Calculated properties

We ran ωB97M-V//ωB97X-D3(BJ) on the gas-phase EI fragmentation pathway CFI2 + e⁻ → CI2 + F⁺ + 2e⁻ (remark: not checked against measurements) and found that its thermochemical threshold Eth(0 K) is 21.81 eV.

When one Ta atom on free-standing monolayer h-BN with a 21.8° tilt boundary of pentagons and heptagons, with B-B bonds (where it lands from below) is calculated with r2SCAN+rVV10 (remark: this method missed its lab check), the z coordinate relative to the sheet's mid-plane is -1.39 Å.

We ran HISS on substitutional P on the O site (P(O)) in α-Al2O3 in No. 167 (net spin 1 μB at charge +2 and 0 μB at charge +1, in a metastable form at charge +1) (remark: one charge is never the lowest (negative U)) and found that its ΔQ in the one-dimensional configuration coordinate diagram (+2/+1) is 2.29 amu^½ Å and its largest shift in atomic position between the relaxed +2 and +1 charge states is 0.24 Å.

When Ag located at the Σ5 (001) twist grain boundary of fcc Cu (substituting on the most open Cu site, one solute atom per 0.64 nm²) is calculated with r²SCAN (remark: this method missed its lab check), the E_seg relative to a substitutional site in bulk Cu (negative if bound) is -0.52 eV.

When CH2NH adsorbed on the Ru (10-15) facet is calculated with rev-vdW-DF2, the ΔZPE of adsorption is 0.07 eV, the Bader net charge Q_ads is -0.34 e, the work function change upon adsorption at one adsorbate per 1.35 nm² is -0.31 eV and the highest harmonic vibrational frequency of the adsorbate is 3374 cm⁻¹.

When single In adatom on a free-standing pristine 1H-TaS2 monolayer is calculated with rev-vdW-DF2 (remark: not checked against measurements), the through-sheet diffusion barrier from where the atom lands is 5.58 eV.

When interstitial Cl in PtAl2 in Fm-3m (another low site, Cl takes a site of Al and pushes that atom out, Cl next to 4 Pt and 4 Al, host Al displaced off the lattice sites, 0.41 Å from the nearest ideal Al site) is calculated with r2SCAN+rVV10 on rescaled r2SCAN geometries (remark: not checked against measurements; a lower, broken-up form of the interstitial isn't counted), the energy above the r2SCAN ground-state configuration (Cl coordinated by 3 Pt and 4 Al, host Al displaced from its lattice position, ZPE not included) is 0.03 eV.

When the gas-phase ion-pair formation e⁻ + WPhF5 → WF5⁻ + Ph⁺ + e⁻ is calculated with ωB97M-V//ωB97X-D3(BJ) (remark: not checked against measurements; far from the other functionals), the thermochemical threshold Eth(0 K) is 8.11 eV.

When YPdGa2 in Cmcm (r2SCAN structure, axes a < c < b) is calculated with HSE06 + Boltzmann transport with a constant relaxation time (remark: the same calculation in r2SCAN missed its lab check on Hall coefficients for a constant mean free path), the ordinary low-field Hall coefficient RH for B ∥ a at 295 K (negative for electrons) is 3.02 ×10⁻¹⁰ m³/C, the ordinary Hall coefficient for B ∥ b and ωcτ ≪ 1 at 295 K (RH < 0 for electrons) is 6.25 ×10⁻¹⁰ m³/C, the 295 K low-field ordinary Hall coefficient (B along c, electrons negative, holes positive) is 4.50 ×10⁻¹⁰ m³/C and the direction-averaged ordinary low-field Hall coefficient RH at 295 K (negative for electrons) is 4.59 ×10⁻¹⁰ m³/C.

We ran HSE06 on r2SCAN geometries on a Zn atom (bonded to 5 O; 3.26 Å from the defect) at interstitial H (charge -1; as H on metal; nearest metals Zn at 1.7 Å, In at 1.8 Å, Ga at 2.5 Å, Zn at 3.3 Å and Zn at 3.3 Å) in InGaZnO4 quenched into the amorphous state at 270 K ps⁻¹ (remark: such values missed their lab check; a learned potential made the glass; usually not the lowest form at this charge) and found that its electric quadrupole interaction constant C_Q(⁶⁷Zn) is 10.5 MHz.

We ran r2SCAN + Kubo-Greenwood on PBEsol geometries on antisite mixing between the sublattices of NiSi in No. 62 (long-range order parameter 0.90, where 1 is ordered and 0 random, atoms at rest, averaged over directions) (remark: not checked against measurements) and found that its residual resistivity ρ0 is 61.1 uOhm cm.

We ran r²SCAN on an O atom (bonded to 1 Ga and 3 Zn; 3.88 Å from the defect) at an O vacancy (charge 0; the missing O was bonded to 1 Ga and 3 Zn; nearest metals Ga at 1.4 Å, Zn at 1.7 Å, Zn at 2.0 Å, Zn at 2.2 Å and In at 2.9 Å) in amorphous oxide with a metal composition of In:Ga:Zn = 1:1:2 (remark: such values missed their lab check; a learned potential made the glass) and found that its electric quadrupole coupling constant C_Q of the O-17 nucleus is -2.66 MHz and its η (EFG) is 0.75.

When a regular In-O bond near the interface of amorphous Al2O3 on amorphous InGaZnO4 (3.3 Å into the amorphous InGaZnO4 from interface 2, total charge 0, reaction: In-O + H2O → In-OH + H-O) is calculated with HSE06 (remark: one path at one site in one model; may include a change elsewhere in the stack; not checked against measurements), the forward barrier height is 0.51 eV.

When gaseous TeOF2⁻ (doublet, anion of: difluorooxotellurium) is calculated with ωB97X-D3(BJ), the harmonic normal-mode frequency no. 1 of 6 counted from the lowest is 122 cm⁻¹, the harmonic normal-mode frequency no. 2 of 6 counted from the lowest is 165 cm⁻¹, the harmonic normal-mode frequency no. 3 of 6 counted from the lowest is 279 cm⁻¹, the harmonic normal-mode frequency no. 4 of 6 counted from the lowest is 415 cm⁻¹, the harmonic normal-mode frequency no. 5 of 6 counted from the lowest is 438 cm⁻¹ and the harmonic normal-mode frequency no. 6 of 6 counted from the lowest is 861 cm⁻¹.

We ran RPBE//r2SCAN+rVV10 on the reaction Ge2H6(g) → GeH3* + GeH3* (dissociative adsorption; the two halves go to facing atoms of two dimer rows) at whichever two nearby dimer atoms give the lowest path (bare Ge and bare Ge) on clean Ge(001)-(2×1) under −3.0% biaxial strain (2.41 nm² cell) (remark: r2SCAN+rVV10 missed its lab check on barriers) and found that its forward reaction barrier from the adsorbed state is 0.83 eV, its TS energy vs. separated reactants is 1.04 eV, its reverse activation barrier Ea(rev) is 1.54 eV and its maximum uphill energy along the reaction pathway, from any state to any later one is 1.04 eV.

We ran scalar-relativistic PBE0 on a pair of neutral Li and Zn atoms in vacuum (lowest electronic state found, relative to the separate atoms) (remark: not checked against measurements) and found that its potential energy of interaction with the atoms 2.2 Å apart is 0.262 eV, its potential energy of interaction with the atoms 2.4 Å apart is -0.002 eV and its potential energy of interaction with the atoms 2.6 Å apart is -0.126 eV.

When CsCl-type IrGa in No. 221 is calculated with r²SCAN, the a is 3.026 Å. In experiments on IrGa (Pm-3m), a = 3.004 Å (diffraction).

We ran r2SCAN + defect scattering theory on substitutional W on the Si site (W(Si)) in NiSi2 in No. 225 (remark: not checked against measurements; the real crystal may never be dilute in its defects) and found that its residual resistivity increase per at.% of defects, dilute limit is 55.1 μΩ cm per at.%.

We ran r2SCAN ΔSCF on r2SCAN+rVV10 geometries on a C atom (bonded to 2 H, O and C) of intact adsorbed SiMe3(OEt) on clean TiN(100) slab (coverage 0.86 per nm²) (remark: its lab check passed, but had no case like this; the hole is probably overscreened in this small cell) and found that its C 1s XPS peak position on a Fermi-referenced binding-energy scale calibrated with one measured line is 288.04 eV.

We ran HISS on a Ga dangling bond (backed by three N) with added Cl near the interface of Al2SiO5 on GaN(0001) (0.8 Å into the GaN from interface 1, the Ga face, (0001), of GaN against Al2SiO5) (remark: one site in one model; a lower structure may be missing; the passivant also bonds to other atoms; includes a wider rearrangement of the stack; the same calculation in HSE06 missed its lab check) and found that its thermodynamic charge-state transition energy (+2/0) from the valence band top of GaN is 1.01 eV.

When Cd_Ga at the (111) CTB in GaAs in No. 216 (a rotation twin, charge -1, relative to its site in the bulk on the polar fault's lower-energy side) is calculated with PBEsol on rescaled r2SCAN geometries (VASP) (remark: not checked against measurements; uncertain by about 0.005 eV from the potential step across the fault), the relative defect energy ΔE at a hexagonal (h) site 1.2 Å from the fault mid-plane towards the anion-polar face is -0.018 eV and the E_seg (cubic stacking, 2.0 Å from the fault midplane toward the cation face) is 0.001 eV.

We ran r2SCAN ΔSCF on r2SCAN+rVV10 geometries on a surface O atom (bonded to 2 Hf; accepting an H bond from N; 1.4 Å below the adsorbate-free surface's top heavy atom) beside reacted Zr(NMe2)4 (turned into C8H25N4Zr (with H from the slab, on Hf and O)) on a-HfO2 (6.7 OH/nm²) (coverage 0.84 per nm²) (remark: its lab check passed, but had no case like this; one small patch, and a learned potential made the glass; other products may be lower) and found that its BE(O 1s) relative to E_vac of the surface prior to adsorption (single-line experimental calibration) is 534.21 eV, its O 1s relative binding energy (substrate line set to zero) is -0.13 eV, its O 1s CLS in the initial-state approximation, relative to the substrate peak is -0.17 eV and its O 1s final-state shift vs. the substrate line is 0.04 eV.

When a Hf atom (in C6H18HfN3; bonded to 3 N, and to 2 O of the surface) of the adsorbed product of the step Hf(NMe2)4 → Hf(NMe2)3* + NMe2* on adsorbate-free hexagonal La2O3(0001) (coverage 0.83 per nm²) is calculated with HSE06 ΔSCF on r2SCAN+rVV10 geometries (remark: its lab check passed, but had no case like this; its calibration, in a metal, may not carry over; the product may have lower forms; a little less sure, as it converged slowly; less sure for a transition metal in a compound), the BE(Hf 4f7/2) relative to E_vac of the surface prior to adsorption (single-line experimental calibration) is 19.18 eV.

When the initial uptake of bis(acetylacetonato)dicarbonylruthenium with no inhibitor on clean Ru(0001) compared with amorphous SiO2 with an OH density of 4.1 nm⁻² (precursor at 10 Pa) is calculated with transition-state theory on r2SCAN+rVV10 (no better than guessing on published processes) (remark: this method missed its lab check on sticking probabilities; first steps on ideal surfaces, not a film's selectivity; one patch of a glass that a learned potential made; the limits are for a further step that takes 1 s or no time; the slab has a lower form; this approach missed its lab check on selectivity; uptake on Ru(0001) may be too high; uptake on SiO2 is rough), the minimum log10 ratio of the uptake rate on Ru(0001) to that on SiO2 at 150 °C is 5.9 and the maximum log10 ratio of uptake rates, Ru(0001) over SiO2, at 150 °C (upper bound) is 11.0.

When the reaction Al(N(CH3)2)* + H* → Al* + HN(CH3)2* on Al/Co-terminated CoAl(110) is calculated with optB88-vdW//rev-vdW-DF2 (remark: the same calculation in rev-vdW-DF2 missed its lab check; the saddle is only one stage's, and another may be higher; DFT didn't follow the whole path), the activation barrier from reactants adsorbed at infinite separation is 1.54 eV.

We ran PBE0-D3(BJ) on the gas-phase reaction Ni(CO)3(py) → Ni(CO)2(py) + CO (py: pyridine) and found that its initial-state Ni-C bond length for the ligand that is lost is 1.782 Å, its total Mayer-Wiberg bond order to the leaving ligand is 0.70, its relaxed stretching force constant of the bond being broken is 243 N/m, its q_Bader(leaving ligand) in the reactant is -0.20 e and its unrelaxed electronic dissociation energy is 176 kJ/mol.

When the etch step (*Si)3SiF + H2O(g) → (*Si)2SiF(OH) + *SiH (H2O breaking the Si-Si back bond) on F-terminated Si(111) (one F per surface Si atom) (1.15 nm² cell) is calculated with r2SCAN+rVV10, the Si-O distance at the transition state (a bond that the reaction forms) is 1.75 Å, the Si-H distance at the transition state (a bond that the reaction forms) is 1.78 Å, the scissile O–H bond length in the transition structure is 1.19 Å, the TS bond distance of the Si–Si bond cleaved in the reaction is 3.13 Å and the lower bound on the imaginary frequency of the transition state is 945 cm⁻¹.

When one He atom in amorphous hydrogenated silicon nitride (SiN:H) with 20 atomic percent hydrogen (simulation cell Si44N62H26) (at one cell's bottleneck, in a ring of 9 Si and 9 N atoms, centred 1.5 Å from the nearest atom of the undisturbed glass, closest contact He to H 1.73 Å) is calculated with PBE0-D3(BJ) on r2SCAN+rVV10 geometries (remark: not checked against measurements; the glass is a bond-switching model), the gas permeation barrier, taken as the maximum insertion energy along the easiest path through the glass with respect to the free gas is 0.43 eV and the energy barrier for diffusion along the easiest path through the glass (highest point minus lowest-energy site) is 0.42 eV.

We ran r2SCAN ΔSCF on a W atom (bonded to 3 O at 2.09 to 2.23 Å and 4 W at 2.74 to 3.27 Å; in the electrode's outer plane) in a stack of amorphous HfO2 sandwiched between W(110) electrodes with 6.2 additional O atoms/nm² (remark: atoms' shifts narrowly missed their lab check; one small model of the interface; the stack has a lower, rebuilt form) and found that its Fermi-level-referenced W 4f7/2 binding energy (calibrated with one measured line) is 31.76 eV and its W 4f chemical shift from the mean binding energy in the electrode interior is 0.68 eV.

We ran r²SCAN on an O atom (bonded to 3 Ga; 2.85 Å from the defect) at an O vacancy holding one H (charge -1; as H on metal; the missing O was bonded to 3 Ga; nearest metals Ga at 1.6 Å, Ga at 1.9 Å, Ga at 2.4 Å, Ga at 3.2 Å and Ga at 3.5 Å) in glassy Ga2O3 (remark: such values missed their lab check; a learned potential made the glass; metals trap two of the electrons, and in HSE06 such forms are almost never as stable as charge +1) and found that its electric quadrupole coupling constant C_Q of the O-17 nucleus is 5.39 MHz and its η (EFG) is 0.54.

When the reaction Hf* + 4 F* + 4 SiCl4(g) → Hf vacancy + HfCl4(g) + 4 SiFCl3(g) at a top Hf atom (originally bonded to already come out onto the surface, 6.3 Å from its site, and has 6 F) on fluorinated m-HfO2(-111) with 18.3 F/nm² (in a rebuilt form of the surface, 1.31 nm² cell) is calculated with HSE06-D3(BJ)//r2SCAN+rVV10 (remark: r2SCAN+rVV10 missed its lab check on which materials etch; the surface has many rebuilt forms, and lower ones may exist; the surface is metastable, as it has a lower form), the overall ΔE per removed atom is 1.40 eV.

We ran rev-vdW-DF2//r2SCAN+rVV10 on the etch step *Mo + *OH + HCl(g) → *Mo-Cl + H2O(g) (HCl turning OH into H2O; once the site has reacted with 1 HCl) on Mo(110), with half a layer of O in threefold hollows (2×1) (1.12 nm² cell) (remark: not checked against measurements; a better way to the gas may need less) and found that its Ea,overall (largest rise from any state to a later one, incl. desorption) is 0.70 eV.